Crystal; Symmetry; Case; Theory; Remark; Result; observed
Sc3Al2BN6; C2/m; -; MACE-MPA-0 (machine-learned potential); -; lowest zone-centre optic mode frequency (negative when imaginary) -643.1 cm-1; -
PdHg7; Pmm2; -; PET-OMAD-S (machine-learned potential); -; E_f -0.05 eV per atom; -
hexagonal trisodium antimonide; P6_3/mmc; (0001)-plane biaxial strain: +0.8%; HSE06@PBE; -; computed E_gap 1.00 eV; Na3Sb (hexagonal, Na3As type, P63/mmc): band gap 1.1 eV (n-type)
SrLaZnTaO6; F-43m; -; DFT (PBE); without LO-TO splitting; highest phonon wavenumber at q = 0 (without LO–TO splitting) 827 cm-1; -
Ca2SnO4; P21/c; -; DFT (PBEsol); -; mean atomic volume 15.1 Å³/atom; Ca2SnO4 (Pbam): volume 13.02 Å³/atom (diffraction)
Ge2N2O; Cmc2_1; +2.4% strain applied along the [001] axis; PBE+D3; -; conduction-band effective mass 0.32 m_0; -
zinc orthosilicate phase II; -; (001)-plane biaxial strain: +1.5%; r2SCAN meta-GGA; doubtful; hole eff. mass (directional harmonic avg.) 2.740 m_0; -
Ca3AsBr3; Pm-3m; at the lattice parameters of Ca3AsCl3; DFT (PBEsol); doubtful; low-frequency dielectric constant 11.0; -
zincblende SiGe; -; -; DFT-LDA; -; computed E_gap 0.51 eV; Si0.5Ge0.5 (alloy, amorphous): optical gap 1.45 eV (film, hydrogenated a-Si,Ge:H, about 50 at.% Ge, glow discharge, Tauc plot)
Ru5Co3Ni2; Cmmm; -; MACE-MPA-0 (machine-learned potential); -; bulk modulus 261 GPa; -
Mg2Zn2STe3; Pmm2; at the lattice parameters of Mg2Cd2STe3; HSE06@PBE; -; computed lowest direct band-gap energy E_dir 1.799 eV; -
Sc4AlGaN6; C2/m; +1.6% biaxial strain in the (001) plane; DFT (PBEsol); -; "unit-cell parameter a 5.493 Å; lattice parameter b 9.318 Å; unit-cell parameter c 5.385 Å; volumetric mass density 4.654 g/cm^3; mean distance to the closest neighbouring atom 2.150 Å; min. N–1NN distance 2.127 Å"; -